Formula, Space group, System, Method, Result, experiment
(11-20)-oriented InGaNSb surface, No. 156, 7.8 Å film, PBEsol, electron affinity 4.37 eV, -
ordered Mg0.5Zn0.5In2O4, No. 216, -, r²SCAN, formation energy -1.94 eV per atom, -
Ge4S2TeSe, Pm, -, optB86b-vdW, formation energy -0.29 eV per atom, -
chalcopyrite silver gallium ditelluride, -, -, r²SCAN, volume 30.5 Å³ per atom, volume = 29.51 Å³/atom (diffraction)
CsCrS2, No. 166, -, PBE0, calculated widest gap near the Fermi level 3.125 eV; calculated gap between filled and empty levels 3.125 eV; largest spin moment on one atom 2.951 μB, -
C54 titanium disilicide, No. 70, -, SCAN, calculated band gap 0.00 eV, "band gap = 0 eV (face-centred orthorhombic, a metal, no gap)"
FeAl, -, "(110) film, about 8 Å thick, with Rh for the outermost Al", RPBE, density of states within about 0.2 eV of the Fermi level 0.983 states/eV per atom; spin polarisation near the Fermi level -49.54 %; largest spin moment on one atom 3.069 μB, -
(110)-oriented fcc copper surface, -, 7.6 Å film, PBEsol, density of states within about 0.2 eV of the Fermi level 0.331 states/eV per atom, -
(11-20)-oriented Li4CdP2 surface, No. 166, 8.7 Å film, BLYP, ionization potential 3.70 eV, -
Ta2VSi6, C222, "(001) surface, 19.6 Å film", PBE, mean distance to the nearest neighbour 2.543 Å; distance between the film's outermost nuclei 17.49 Å; shortest distance between two atoms 2.507 Å, -
Ga4N2PAs, No. 156, "neutral gallium antisite on the phosphorus site, 32-atom cell", PBE, density of states within about 0.4 eV of the Fermi level 0.121 states/eV per atom, -
GeSi2N4, R3m, -, LAK, calculated widest gap near the Fermi level 3.704 eV; calculated gap between filled and empty levels 3.704 eV, -